Computed values

According to optB88-vdW, ordered ReS1.25Se0.75 (space group P3m1) has a near-Fermi-level density of states (DOS, window half-width ≈ 0.4 eV) of 0.751 states/eV per atom.

Measurements on AuSb2 (Fm-3m) find a volume of 24.57 Å³/atom (diffraction). According to DFT-PBEsol, gold diantimonide (AuSb2) (space group Fm-3m) has a volume of 25.9 Å³/atom.